## Pd3CoB4 in Pm
GGA-PBEsol results
mean distance from the Pd site to its 7 nearest neighbours: 2.352 Å

## FeCoPt6 in P4mm
GGA-PBE results
theoretical band gap: 0.00 eV

## iron(II) bromide, atomically thin sheet, under an in-plane biaxial strain of +3%
GGA-PBEsol results
mean distance to the nearest neighbour: 2.597 Å
height between the outermost atoms: 2.899 Å
shortest distance from Fe to its first shell of neighbours: 2.597 Å
longest distance from Fe to its first shell of neighbours: 2.597 Å

## ordered Sc0.75Ga0.25N in C2/c
vdW-DF-cx results
remark: doubtful: it includes the strain energy of another functional's geometry
energy relative to the Pmmm order: 2.032 meV/atom

## wurtzite aluminum arsenide in P63mc
GGA-PBEsol results
volume: 23.0 Å³ per atom
experimental value: AlAs (F-43m): volume = 22.67 Å³/atom (diffraction)

## In3GaPSb3 in Pmm2
SCAN results
remark: doubtful: it includes the strain energy of another functional's geometry
formation energy: -0.15 eV per atom

## ordered Sb2Se0.5Te2.5 in P1, (010) plane strained biaxially by +0.5%
SevenNet-0+D3(BJ) (machine-learned potential) results
volume: 30.6 Å³ per atom

## indium sulfide in R-3c, (0001) plane strained biaxially by +1.6%
PBE0 results
remark: doubtful: the step to a band edge, which was taken from another method's bands, may not hold here
theoretical smallest direct gap: 1.916 eV
experimental value: unstrained In2S3 (β, tetragonal, spinel type, I41/amd): smallest direct gap = 2.03 eV

## Ge2Bi3SbTe8, atomically thin sheet
HSE06@PBE results
theoretical band gap: 1.31 eV

## TiNb2TaC4 in P2/m, +3.6% uniaxial strain along [010]
GGA-PBEsol results
volume: 10.9 Å³ per atom

## ordered Mg0.5Zn0.5O in P3m1
GGA-PBEsol results
remark: doubtful: it includes the strain energy of another functional's geometry
formation energy: -2.11 eV per atom

## Pd3La3TlGa2 in P-6
GGA-PBE results
density of states within about 0.2 eV of the Fermi level: 0.736 states/eV per atom

## MnFeCo in I4mm
MEAM (force field) results
volume: 11.7 Å³ per atom

## Pb2F2ClBr in P4mm
GGA-PBE results
volume: 22.4 Å³ per atom

## ordered Sc0.5In0.5N in P4/mmm, at p = 3 GPa
GGA-PBE results
remark: without LO-TO splitting
highest zone-center phonon frequency: 505 cm⁻¹

## ferroelectric lithium niobate, (0001) plane strained biaxially by -1.5%
RPBE results
remark: doubtful
mean electron effective mass: 1.23 electron masses

## MoTiTe4 in P-3m1
rev-vdW-DF2 results
density of states within about 0.2 eV of the Fermi level: 0.494 states/eV per atom

## HfTaC2 in P4/mmm
GGA-PBE results
elastic constant C13: 112.9 GPa
elastic constant C33: 638.6 GPa
elastic constant C44: 186.8 GPa
Poisson's ratio (Hill average): 0.202
longitudinal speed of sound in a polycrystal: 6.465 km/s
transverse speed of sound in a polycrystal: 3.952 km/s

## Ga4C in R-3m, +1% biaxial strain in the (0001) plane
r²SCAN results
density of states within about 0.4 eV of the Fermi level: 0.221 states/eV per atom
energy relative to the unstrained cell: 1.498 meV/atom
mean in-plane stress, positive in tension: 1.259 GPa

## iron phosphate in P6422
LDA results
remark: not the ground state
largest spin moment on one atom: 3.848 μB
experimental value: FePO4 (Pnma): ordered moment = 4.15 μB (for Fe, at 2 K, by neutron diffraction, on a powder)

## Gd3InP3 in Pnma
PBE+U results
formation energy: -1.06 eV per atom

## ReMoS2Se2, atomically thin sheet, under an in-plane biaxial strain of +1.5%
rev-vdW-DF2 results
density of states within about 0.2 eV of the Fermi level: 0.579 states/eV per atom

## WSeTe in P63mc, -1% uniaxial deformation along [11-20]
LDA results
hole mass (harmonic mean over directions): 1.000 m_e

## GaTaSe4 in P2/m
PBE+D3(BJ) results
formation energy: -0.54 eV per atom